Computed values

crystal; symmetry; system; functional; volume [Å³ per atom]; measured
In5P2As2Sb; Imm2; +3% (001) biaxial strain; DFT-LDA; 28.3; -
cubic Rb2SnI6; -; -; GGA-PBE; 46.6; volume 43.36 Å³/atom (diffraction)
Ga3PSb2; F222; -; GGA-PBE; 26.7; -
Ge2Sb2Te5; Cm; +2% (001) biaxial strain; GGA-PBEsol; 30.7; -